DFT results

At the DFT (PBEsol) level, Ga2Al5P5As2 (Cm) shows a calculated largest spacing between adjacent energy levels near the Fermi level of 1.247 eV and a calculated energy of the lowest unoccupied state relative to the highest occupied state of 1.247 eV.
According to HSE06 hybrid DFT, neutral v_N (next to 2 Ge and 2 Sn) in Sn2Ge3SiN8 (Imm2, no. 44) (28 atoms per supercell) has a calculated largest spacing between adjacent energy levels near the Fermi level of 0.651 eV and a calculated energy of the lowest unoccupied state relative to the highest occupied state of 0.000 eV.
According to HISS, Se_S in Y2CuS2Te2O14 (P-1, no. 2) (substitution level 1/6) (remark: doubtful) has a calculated largest spacing between adjacent energy levels near the Fermi level of 5.186 eV.
At the HSE06+D3(BJ) level, Br_I (next to 2 Cd) in ordered Cd0.5Zn0.5I2 (P-4m2, no. 115) (substitution level 1/16) shows a calculated largest spacing between adjacent energy levels near the Fermi level of 3.245 eV and a calculated energy of the lowest unoccupied state relative to the highest occupied state of 3.245 eV.
According to HSE06 hybrid DFT, Cd_Ga (next to 1 Ga and 3 Se) in a sheet of Ga3TeSeS (substitution level 1/18) (remark: doubtful: the result may owe much to the strain of another method's geometry) has a calculated largest spacing between adjacent energy levels near the Fermi level of 2.096 eV.
According to r2SCAN meta-GGA, ordered ZnS0.75Te0.25 (R3m, no. 160) has a calculated largest spacing between adjacent energy levels near the Fermi level of 0.715 eV and a calculated energy of the lowest unoccupied state relative to the highest occupied state of 0.715 eV.
According to GAM, Sb_Se in Zn4S2SeTe (I-4, no. 82) (substitution level 1/5) has a calculated largest spacing between adjacent energy levels near the Fermi level of 1.138 eV and a calculated energy of the lowest unoccupied state relative to the highest occupied state of 0.222 eV.
According to r2SCAN meta-GGA, P_Ge (site 1 of 2) in ordered Ge0.25Si0.75 (P-4m2, no. 115) (substitution level 1/12) has a calculated largest spacing between adjacent energy levels near the Fermi level of 0.487 eV and a calculated energy of the lowest unoccupied state relative to the highest occupied state of 0.000 eV.
According to DD-PBE0, Cr substituting for In in In2S3 (R-3c) (1 in 12) has a calculated largest spacing between adjacent energy levels near the Fermi level of 1.378 eV, a calculated energy of the lowest unoccupied state relative to the highest occupied state of 1.378 eV, a cell spin magnetic moment of 3 μ_B and a maximum local spin moment of 2.955 μ_B. Experiment gives undoped In2S3 (β, I41/amd) a band gap of 2.0 eV.
According to TASK, neutral v_Os in Ba2OsH6 (Fm-3m, no. 225) (36 atoms per supercell) has a calculated largest spacing between adjacent energy levels near the Fermi level of 2.958 eV and a calculated energy of the lowest unoccupied state relative to the highest occupied state of 0.000 eV.
According to DFT (PBEsol), neutral v_Th (next to 3 N and 1 O) in Th2NAsO (P3m1, no. 156) (30 atoms per supercell) has a calculated largest spacing between adjacent energy levels near the Fermi level of 0.847 eV and a calculated energy of the lowest unoccupied state relative to the highest occupied state of 0.000 eV.
According to r2SCAN meta-GGA, neutral v_Cd (next to 3 S and 1 Se) in Cd4SSe2Te (R3m, no. 160) (32 atoms per supercell) has a calculated largest spacing between adjacent energy levels near the Fermi level of 1.089 eV and a calculated energy of the lowest unoccupied state relative to the highest occupied state of 0.000 eV.
According to r²SCANh, wurtz-stannite MgCu2SiS4 has a calculated largest spacing between adjacent energy levels near the Fermi level of 2.974 eV and a calculated energy of the lowest unoccupied state relative to the highest occupied state of 2.974 eV. Measurements on MgCu2SiS4 (Pmn21) find a band gap of 3.2 eV (orthorhombic).
According to mTASK, neutral Se_S in Sr3SSe2 (P-3m1, no. 164) (24 atoms per supercell) has a calculated largest spacing between adjacent energy levels near the Fermi level of 4.211 eV and a calculated energy of the lowest unoccupied state relative to the highest occupied state of 4.211 eV.
At the r²SCANh level, CaZn7O8 (P3m1, no. 156) shows a calculated largest spacing between adjacent energy levels near the Fermi level of 2.441 eV and a calculated energy of the lowest unoccupied state relative to the highest occupied state of 2.441 eV.
At the DFT (PBEsol) level, wolframite-type MgMoO4 shows a calculated largest spacing between adjacent energy levels near the Fermi level of 2.554 eV and a calculated energy of the lowest unoccupied state relative to the highest occupied state of 2.554 eV. In experiments on MgMoO4 (C2/m), the band gap is 4.97 eV (single crystal, optical absorption edge).